ZnSnN2 (zinc tin nitride) (P3m1); r²SCAN; energy relative to the Ima2 structure -322.8 meV/atom
ThRu2Ge2 (I4/mmm); r²SCAN; elastic constant C33 252.1 GPa; elastic constant C44 76.58 GPa; Poisson's ratio (Hill average) 0.294; longitudinal speed of sound in a polycrystal 5.025 km/s; transverse speed of sound in a polycrystal 2.713 km/s; elastic Debye temperature 342.6 K
P4O4SeTe (C2/m); PBE+D3(BJ); density 3.392 g/cm³; mean distance to the nearest neighbour 1.729 Å; lattice constant a 14.71 Å; lattice constant b 3.813 Å; lattice constant c 8.161 Å; β of the conventional cell 122.5 °
rutile TaO2, at a pressure of 3 GPa; GGA-PBEsol; volume 11.6 Å³ per atom [experiment: TaO2 (I41/a) at ambient pressure: volume = 11.31 Å³/atom (diffraction)]
Mg2PtPd intermetallic (Fm-3m), ε_[111] = +1%, uniaxial; r²SCAN; lattice constant a 6.295 Å; density 9.322 g/cm³; mean distance to the nearest neighbour 2.718 Å; shortest distance from Pt to its first shell of neighbours 2.719 Å; longest distance from Pt to its first shell of neighbours 2.748 Å; mean transverse strain -0.237 %
Zn3InAlO6 (zinc indium aluminum oxide) (R3m); PET-MAD-S 1.6 (machine-learned potential); volume 11.4 Å³ per atom
GaLuO3 (gallium lutetium oxide) (R-3); r2SCAN+D4; theoretical band gap 4.54 eV
tetragonal perovskite PbTiO3, ε_[001] = +1.5%, uniaxial; GGA-PBEsol; hole mass (harmonic mean over directions) 0.484 m_e; energy relative to the unstrained cell 0.076 meV/atom; uniaxial stress, positive in tension 0.186 GPa